Simulation summary

At the HSE06+D3 level, InO3H3 (R-3, rhombohedral) shows a lattice constant a of 11.237 angstrom and a c lattice constant of 6.812 angstrom.

At the revPBE level, 211 MAX phase AlV2C shows a G (polycrystalline average) of 129 GPa, a polycrystalline Young's modulus E of 308 GPa, an isotropic Poisson ratio ν of 0.191, a C11 of 328 GPa, a C12 of 69.3 GPa and a C13 of 97.0 GPa. When it is measured, the shear modulus is 116 GPa (polycrystal, ultrasonic speeds of sound), the Young's modulus is 283 GPa (211 MAX phase) and the Poisson's ratio is 0.2 (211 MAX phase).

At the r2SCAN+D4 level, rock salt CaSe (Fm-3m, cubic) (remark: without LO-TO splitting) shows a maximum zone-center phonon frequency (no LO-TO splitting) of 183 cm⁻¹. Experimentally, it has a highest zone-centre phonon of 168 cm⁻¹ (single crystal, infrared reflection).

At the HSE06 hybrid DFT level, CoCO3 (R-3c, rhombohedral) shows a lattice constant a of 4.660 angstrom and a c lattice constant of 14.995 angstrom. Experiment gives it a = 4.662, c = 14.963 Å (calcite type).

At the revPBE+D3 level, B20 RuGe (P213, cubic) shows an average volume per atom of 14 Å^3/atom.

According to DFT (PBE), rock salt RbCl (Fm-3m, cubic) has an average volume per atom of 38 Å^3/atom. In the lab, it shows a volume of 35.63 Å³/atom (diffraction).

According to r2SCAN meta-GGA, Cu3N (Pm-3m) has an average volume per atom of 14 Å^3/atom. Measurements on it find a volume of 13.87 Å³/atom (diffraction).

According to DFT (PBEsol), In2Li2GeSe6 (Cc, monoclinic) has a lattice constant a of 12.673 angstrom, a lattice constant b of 7.446 angstrom, a c lattice constant of 12.638 angstrom and an angle between the a and c axes of 110.25 degrees. In the lab, it shows a = 12.723, b = 7.453, c = 12.67 Å (single crystal, 296 K, single-crystal diffraction, on the paper's own axes).

According to PET-MAD (a learned potential that was trained on r2SCAN), at its own relaxed structure and not DFT's, α-BeCl2 has an average volume per atom of 23 Å^3/atom. As measured, it has a volume of 22.58 Å³/atom (diffraction).

At the revTPSS level, Ba3MgTa2O9 (P-3m1) shows an average volume per atom of 14 Å^3/atom. In the lab, it shows a volume of 13.65 Å³/atom (diffraction).

According to DFT (PBEsol), intermetallic Nb3Au (Pm-3n, cubic) has a m_spin(Nb) of 0.00 μB.

At the revTPSS level, alunite (KAl3S2O14H6) shows a bulk modulus B0 of 53 GPa.

According to DD-RSH-CAM with spin-orbit coupling, BiCsGeS4 (P21/c, monoclinic) (on the r2SCAN+rVV10 structure) has a calculated VBM–CBM gap of 2.7 eV. In the lab, BiCsGeS4 (monoclinic) shows a band gap of 2.28 eV.

At the rev-vdW-DF2 level, barium ruthenium oxide (Ba4Ru3O10) (Cmce, orthorhombic) (remark: in its own antiferromagnetic order) shows a total magnetic moment per atom of 0.0 μB/atom.

At the G0W0 from HSE06 level, Pb3O4 (P42/mbc) (on the r2SCAN structure) shows a calculated VBM–CBM gap of 2.8 eV. As measured, it has a band gap of 2.14 eV (red lead).

According to RPBE, barium bismuth indium sulfide (Ba2BiInS5) (Cmc21, orthorhombic) has a lattice constant a of 4.246 angstrom, a lattice constant b of 18.893 angstrom and a c lattice constant of 13.241 angstrom. In the lab, it shows a = 4.253, b = 18.252, c = 12.685 Å (293 K, diffraction, on the paper's own axes).

According to MS2, titanite-type CaSi2O5 (C2/c) has an average volume per atom of 10 Å^3/atom. Experiment gives it a volume of 10.00 Å³/atom (diffraction).

At the rev-vdW-DF2 level, delta-AlO2H (Pmn21, orthorhombic) shows a bulk modulus B0 of 167 GPa. Experimentally, it has a bulk modulus of 152 GPa (powder, static compression).

At the optB88-vdW level, cubic SiP2 shows an average volume per atom of 16 Å^3/atom. Measurements on SiP2 (Pa-3) find a volume of 15.36 Å³/atom (diffraction).

At the RPBE level, europium vanadium oxide (EuVO4) (I41/amd, tetragonal) shows a m_spin(Eu) of 6.07 μB.

At the HSE06 hybrid DFT level, hexagonal La2O2S (P-3m1) (on the r2SCAN structure) shows a calculated minimum direct energy gap of 4.42 eV.

At the DFT (PBEsol) level, Hf2Au (I4/mmm) shows a lattice constant a of 3.206 angstrom and a c lattice constant of 11.547 angstrom. Measurements on it find a = 3.231, c = 11.606 Å (X-ray powder diffraction).

At the HSEsol level, intermetallic Sc5Sn3 (P63/mcm, hexagonal) shows an average volume per atom of 23 Å^3/atom. Experiment gives it a volume of 22.85 Å³/atom (diffraction).

At the rVV10 level, Heusler SnTiCo2 (Fm-3m, cubic) shows a total magnetic moment per atom of 0.5 μB/atom. As measured, it has a saturation moment per atom of 0.49 μB (full Heusler).